First-principles data

ZrNI (P-3m1) by hybrid DFT (HSE06) -> theoretical min. direct gap 2.74 eV
ZrBrCl (P21/m) by r²SCAN+rVV10 -> E_f -1.7 eV per atom
BeB7 (Ima2) by diffusion Monte Carlo on cohesion (with LDA's fixed nodes, against r²SCAN) -> DMC correction to E_coh -0.23 eV per atom
ScBiLaKO6 (F-43m) by DFT (r2SCAN) -> ρ 6.31 g/cm3, energy relative to competing phases 99 meV per atom, cohesive energy (E_coh) 5.28 eV per atom
PbMgLi2 (Fm-3m) by DFT (r2SCAN) -> volume 19 A^3/atom [observed: volume 19.49 Å³/atom (diffraction)]
Sn2Co2K (I4/mmm), spin-unpolarized by DFT (r2SCAN) -> volume 23 A^3/atom
PdSeS (Pca21) by DFT (r2SCAN) -> volume 22 A^3/atom
AgNaS (Cmcm) by HSEsol -> E_f -0.7 eV per atom
H2SO4 (C2/c) by r²SCAN+rVV10 -> net magnetic moment μ 0.0 Bohr magnetons per atom
MnPbO3 (P1) by r²SCAN+rVV10 (remark: the magnetic order is undecided) -> net magnetic moment μ 0.3 Bohr magnetons per atom
CeRb2Br4F2 (C2/m) by DFT (r2SCAN) -> theoretical band gap 1.4 eV
LuGaI (P-3m1) by r²SCAN+rVV10 -> volume 27 A^3/atom